At the r2SCAN+rVV10 level, NiAs2O6 (P-31m) shows a polycrystalline shear modulus in the Voigt-Reuss-Hill approximation of 101.8 GPa, an isotropic Young's modulus in the Voigt–Reuss–Hill (VRH) scheme of 258.2 GPa, a C11 of 421.0 GPa, a C12 of 172.4 GPa, a C13 of 85.15 GPa and a C33 of 243.0 GPa.

According to SevenNet-l3i5 (machine-learned potential), CuBi2O6 (P42/mnm) has a polycrystalline shear modulus in the Voigt-Reuss-Hill approximation of 30.23 GPa, an isotropic Young's modulus in the Voigt–Reuss–Hill (VRH) scheme of 83.70 GPa, a C11 of 134.2 GPa, a C12 of 100.7 GPa, a C13 of 102.2 GPa and a C33 of 249.1 GPa.

At the PET-MAD-S 1.6 (machine-learned potential) level, YGaN2 (P-4m2) shows a polycrystalline shear modulus in the Voigt-Reuss-Hill approximation of 42.80 GPa, an isotropic Young's modulus in the Voigt–Reuss–Hill (VRH) scheme of 116.5 GPa, a C11 of 236.4 GPa, a C12 of 70.63 GPa, a C13 of 123.3 GPa and a C33 of 156.9 GPa.

At the DFT (LDA) level, ordered Ge0.9Si0.1 (R3m) shows a polycrystalline shear modulus in the Voigt-Reuss-Hill approximation of 57.18 GPa, an isotropic Young's modulus in the Voigt–Reuss–Hill (VRH) scheme of 137.0 GPa, a C11 of 159.3 GPa, a C12 of 38.28 GPa and a C13 of 29.41 GPa.

According to DFT (LDA), BiSbSe2Te (R3m) has a polycrystalline shear modulus in the Voigt-Reuss-Hill approximation of 27.76 GPa, an isotropic Young's modulus in the Voigt–Reuss–Hill (VRH) scheme of 69.18 GPa, a C11 of 96.17 GPa, a C12 of 25.70 GPa and a C13 of 30.33 GPa.

According to PET-OMat-S (machine-learned potential), hexagonal tungsten disilicide has a polycrystalline shear modulus in the Voigt-Reuss-Hill approximation of 129.8 GPa, an isotropic Young's modulus in the Voigt–Reuss–Hill (VRH) scheme of 324.1 GPa, a C11 of 395.9 GPa, a C12 of 84.33 GPa, a C13 of 150.7 GPa and a C33 of 368.9 GPa. Experimentally, WSi2 (I4/mmm) has a shear modulus of 204 GPa. Experimentally, WSi2 (tetragonal, I4/mmm) has a Young's modulus of 438 GPa.

According to DFT-PBEsol, BaPbHf2O6 (P4/mmm) has a polycrystalline shear modulus in the Voigt-Reuss-Hill approximation of 98.06 GPa, an isotropic Young's modulus in the Voigt–Reuss–Hill (VRH) scheme of 248.8 GPa, a C11 of 352.1 GPa, a C12 of 94.05 GPa and a C13 of 90.14 GPa.

According to SevenNet-0 (machine-learned potential), LiAgF2 (P4/mmm) has a polycrystalline shear modulus in the Voigt-Reuss-Hill approximation of 10.17 GPa, an isotropic Young's modulus in the Voigt–Reuss–Hill (VRH) scheme of 28.71 GPa, a C11 of 60.63 GPa, a C12 of 45.34 GPa, a C13 of 48.30 GPa and a C33 of 89.59 GPa.